Computed values

NaYS2 (sodium yttrium sulfide) (No. 166) (at 2 GPa) was studied in DFT (PBEsol), where its C33 equals 78.73 GPa, its C44 equals 33.94 GPa, its VRH Poisson's ratio equals 0.243, its longitudinal wave speed cL in a polycrystal equals 5.547 km s⁻¹, its transverse elastic wave velocity in the polycrystal equals 3.232 km s⁻¹ and its θD^el equals 385.5 K.
ordered Sn0.5Si0.5O2 (No. 82) was studied in DFT (PBEsol), where its C33 equals 34.63 GPa, its C44 equals 11.78 GPa, its VRH Poisson's ratio equals 0.233, its longitudinal wave speed cL in a polycrystal equals 3.331 km s⁻¹, its transverse elastic wave velocity in the polycrystal equals 1.966 km s⁻¹ and its θD^el equals 248.7 K.
Al2CaSe4 (No. 82) was studied in DFT (PBEsol), where its C33 equals 26.17 GPa, its C44 equals 16.75 GPa, its VRH Poisson's ratio equals 0.271, its longitudinal wave speed cL in a polycrystal equals 3.597 km s⁻¹, its transverse elastic wave velocity in the polycrystal equals 2.015 km s⁻¹ and its θD^el equals 227.5 K.
Within DFT (PBEsol), AlB2-type yttrium diboride is found to have a C33 of 348.1 GPa, a C44 of 171.5 GPa, a VRH Poisson's ratio of 0.146, a longitudinal wave speed cL in a polycrystal of 8.642 km s⁻¹, a transverse elastic wave velocity in the polycrystal of 5.566 km s⁻¹ and a θD^el of 798.5 K.
ordered Mg0.75Zn0.25O (No. 139) (+2.4% biaxial strain in the (001) plane) was studied in DFT (PBEsol), where its C33 equals 308.9 GPa, its C44 equals 126.8 GPa, its strain energy equals 8.622 meV atom⁻¹, its average in-plane stress (tensile positive) equals 6.234 GPa, its VRH Poisson's ratio equals 0.221 and its longitudinal wave speed cL in a polycrystal equals 7.991 km s⁻¹.
Within DFT (PBEsol), hcp magnesium (No. 194) is found to have a C33 of 69.80 GPa, a C44 of 19.03 GPa, an orientationally averaged unscreened plasma frequency of 7.754 eV, a ħω_p,ab of 7.550 eV, a c-axis Drude plasma frequency of 8.147 eV and a ρ0λ averaged over transport directions of 9.313 10⁻¹⁶ Ω m². As measured, it has a C33 of 61.55 GPa (hexagonal, single crystal, 298 K) and a C44 of 16.4 GPa (single crystal, 298 K).
TiHf2CN2 (No. 164) was studied in DFT (PBEsol), where its C33 equals 487.6 GPa, its C44 equals 202.6 GPa, its orientationally averaged unscreened plasma frequency equals 5.905 eV, its ħω_p,ab equals 6.015 eV, its c-axis Drude plasma frequency equals 5.678 eV and its ρ0λ averaged over transport directions equals 9.503 10⁻¹⁶ Ω m².
Within DFT (PBEsol), CdLaGe (No. 186) is found to have a C33 of 66.26 GPa, a C44 of 47.67 GPa, an orientationally averaged unscreened plasma frequency of 3.416 eV, a ħω_p,ab of 3.523 eV, a c-axis Drude plasma frequency of 3.190 eV and a ρ0λ averaged over transport directions of 15.67 10⁻¹⁶ Ω m².
Within DFT (PBEsol), TlYS2 (R-3m) is found to have a C33 of 90.40 GPa, a C44 of 31.20 GPa, a VRH Poisson's ratio of 0.260, a longitudinal wave speed cL in a polycrystal of 3.914 km s⁻¹, a transverse elastic wave velocity in the polycrystal of 2.228 km s⁻¹ and a θD^el of 252.1 K.
B3N2P (No. 119) was studied in AM05, where its C33 equals 568.3 GPa, its C44 equals 295.3 GPa, its VRH Poisson's ratio equals 0.147, its Vickers hardness HV from an empirical formula equals 38.37 GPa, its longitudinal wave speed cL in a polycrystal equals 13.56 km s⁻¹ and its transverse elastic wave velocity in the polycrystal equals 8.727 km s⁻¹.
Within DFT (PBEsol), RuMoNbC (No. 187) is found to have a C33 of 495.4 GPa, a C44 of 86.28 GPa, a VRH Poisson's ratio of 0.311, a longitudinal wave speed cL in a polycrystal of 6.752 km s⁻¹, a transverse elastic wave velocity in the polycrystal of 3.537 km s⁻¹ and a θD^el of 500.1 K.
Within DFT (PBEsol), MgZnTe2 (P-4m2) (-3% biaxial strain in the (001) plane) is found to have a C33 of 73.04 GPa, a C44 of 18.67 GPa, a strain energy of 9.818 meV atom⁻¹, a VRH Poisson's ratio of 0.358, a longitudinal wave speed cL in a polycrystal of 3.764 km s⁻¹ and a transverse elastic wave velocity in the polycrystal of 1.768 km s⁻¹.
chalcopyrite lithium aluminum telluride was studied in DFT (PBEsol), where its C33 equals 40.64 GPa, its C44 equals 18.46 GPa, its VRH Poisson's ratio equals 0.319, its longitudinal wave speed cL in a polycrystal equals 3.374 km s⁻¹, its transverse elastic wave velocity in the polycrystal equals 1.740 km s⁻¹ and its θD^el equals 187.7 K.
Within DFT (PBEsol), tetragonal silver thiogallate is found to have a C33 of 85.49 GPa, a C44 of 26.94 GPa, a VRH Poisson's ratio of 0.363, a longitudinal wave speed cL in a polycrystal of 4.606 km s⁻¹, a transverse elastic wave velocity in the polycrystal of 2.137 km s⁻¹ and a θD^el of 260.0 K. When it is measured, the C33 is 75.1 GPa (chalcopyrite), the C44 is 24.1 GPa (tetragonal, single crystal, 298 K), the Poisson's ratio is 0.37 and the Debye temperature is 255 K.
Within DFT (PBEsol), GaSrSiH (No. 156) is found to have a C33 of 65.67 GPa, a C44 of 44.29 GPa, a VRH Poisson's ratio of 0.180, a longitudinal wave speed cL in a polycrystal of 5.196 km s⁻¹, a transverse elastic wave velocity in the polycrystal of 3.247 km s⁻¹ and a θD^el of 405.7 K.
In2AlN3 (P-3m1) was studied in DFT (PBEsol), where its C33 equals 423.6 GPa, its C44 equals 110.8 GPa, its VRH Poisson's ratio equals 0.257, its longitudinal wave speed cL in a polycrystal equals 6.934 km s⁻¹, its transverse elastic wave velocity in the polycrystal equals 3.967 km s⁻¹ and its θD^el equals 588.3 K.